Simulation summary

At the HSE06 level, monoclinic CsNa2TlCl4 in P2/m (remark: without LO-TO splitting) shows a highest phonon wavenumber at q = 0 (without LO–TO splitting) of 168 cm⁻¹.
According to rVV10, orthorhombic Cl3F in Cmc2_1 (remark: without LO-TO splitting) has a highest phonon wavenumber at q = 0 (without LO–TO splitting) of 498 cm⁻¹.
According to r²SCAN, monoclinic Ra2AsPH2 in Pm has a ρ of 5.526 g/cm³, a mean distance to the closest neighbouring atom of 1.986 Å, an average nearest-neighbor distance for arsenic atoms of 1.540 Å and an average nearest-neighbor distance for phosphorus atoms of 1.442 Å.
At the HSE06 level, orthorhombic Ba2Au3Pb in Pmm2 shows a formation energy of -0.65 eV atom⁻¹.
At the GW (G0W0 from PBE) level, trigonal MgCd2S2Te in P3m1 (at p = 6 GPa) shows a computed energy band gap of 0.80 eV.
At the r²SCAN level, In5P3As2 in R3m shows a hole effective mass (harmonic mean over directions) of 0.108 m_e.
According to r²SCAN, TaRu5Si4 in P4/mmm has a unit-cell parameter a of 2.912 Å, a cell parameter along the c axis of 15.32 Å, a ρ of 10.21 g/cm³, a mean distance to the closest neighbouring atom of 2.515 Å, a shortest Ru nearest-neighbour distance of 2.457 Å and a distance from Ru to its farthest first-shell neighbor of 2.912 Å.
According to LDA, CsClF in I4/mmm (remark: doubtful) has a hole effective mass (harmonic mean over directions) of 3.544 m_e.
At the PET-OMAD-S (machine-learned potential) level, tetragonal Hg3SeTe2 in I-4m2 shows a lowest optical phonon frequency at Γ (imaginary shown as negative) of 13.80 cm⁻¹.
At the PBEsol level, rhombohedral Au in R-3m shows a density of states within about 0.2 eV of the Fermi energy of 0.291 states/eV per atom, a mean carrier speed at the Fermi energy of 12.67 10⁵ m/s, a direction-averaged Drude plasma frequency of 8.679 eV, a Drude plasma frequency for light polarized in the basal plane of 8.708 eV, a Drude plasma frequency for light polarized along c of 8.621 eV and a direction-averaged ρλ of 8.509 10⁻¹⁶ Ω m². Measurements on Au (Fm-3m) find a plasma energy of 9 eV (approximate, Drude plasma energy), a plasma energy of 9.1 eV (Drude model parameter) and a plasma energy of 9.03 eV (Drude fit by eye to infrared optical constants).
According to GFN1-xTB (tight binding), monoclinic In3BP3As in Cm (remark: without LO-TO splitting) has a highest phonon wavenumber at q = 0 (without LO–TO splitting) of 631 cm⁻¹.
According to r²SCAN, tetragonal MgPbHg2S4 in I-42m has a computed E_g (direct) of 1.778 eV.